AK13 run on Cd2HgS2Te in I-4m2 finished: calculated bandgap energy = 1.36 eV
HSE06 run on In5Ga2SbN8 in P3m1 finished: calculated bandgap energy = 0.00 eV
r2SCAN+rVV10 run on Ag2MoBr6 in R-3 finished: volume = 27.0 Å3/atom
SG4 run on Nb-Ir-Pt compound Nb4Ir3Pt in P2/m, at 7.5 gigapascals finished: volume = 15.2 Å3/atom
HSE06 run on chalcopyrite AgGaS2 in I-42d (remark: doubtful: two programs disagree under PBEsol) finished: unit-cell edge length c = 10.45 Å [expt.: c = 10.28 Å]
PET-OMat-S (machine-learned potential) run on Li2MgSiS2Te2 in C2 finished: volume = 24.9 Å3/atom
LAK run on In4GeBi2Te in I-42m (remark: doubtful: it includes the strain energy of another functional's geometry) finished: heat of formation = -0.20 eV/atom
RS-DDH run on lead tin sulfide PbSnS2 in Amm2 finished: calculated bandgap energy = 0.90 eV [expt.: PbSnS2 (Pnma): optical gap 1.05 eV]
PBEsol run on tungsten aluminum oxide WAlO4 in Pmmm finished: heat of formation = -2.37 eV/atom
MS-PBEl run on copper aluminate (CuAl2O4) in P-42m finished: heat of formation = -2.08 eV/atom [expt.: CuAl2O4 (Fd-3m): formation enthalpy -1824 kJ/mol (powder, DSC of the reaction with CO)]
r²SCAN run on SbNiF6 in R-3, at 1.5 gigapascals finished: electronic DOS in a window of about ±0.2 eV centered on the Fermi energy = 0.233 states/eV per atom, spin polarisation in the vicinity of the Fermi level = -79.18 %, max. atomic spin moment ms = 1.657 μB
BEEF-vdW run on gallium (Ga) in R-3m, -1.5% isotropic strain within the (0001) plane finished: calculated bandgap energy = 0.00 eV [expt.: unstrained Ga (Cmce): band gap 0 eV (a metal, no gap)]